First-principles data

Crystal; Symmetry; Functional; Result; experiment
cubic BaB₆; Pm3̄m, #221; r²SCAN+D3; unit-cell parameter a 4.253 Å; a = 4.268 Å (cubic hexaboride)
Cu; -; PBEsol, at 300 K with vibrations, on the crystal relaxed again in that; volume 11.5 Å³ per atom; volume = 11.81 Å³/atom (diffraction)
hexagonal La₃CuGeSe₇; P6₃, #173; r²SCAN; ΔHf -1.63 eV per atom; -
tetragonal Fe₂Ge₃; P4̄c2, #116; vdW-DF-cx; net magnetization 0.00 μB per atom; -
monoclinic TaCl₄; C2/m, #12; HSE06+D3; calculated bandgap energy 2.12 eV; -
orthorhombic CoP; -; HSEsol; volume 10.8 Å³ per atom; volume = 11.66 Å³/atom (diffraction)
rocksalt SrO; -; rVV10; volume 17.5 Å³ per atom; volume = 17.01 Å³/atom (diffraction)
cubic Tl₂Cd₂(SO₄)₃; P2₁3, #198; vdW-DF2; unit-cell parameter a 10.657 Å; a = 10.385 Å (langbeinite)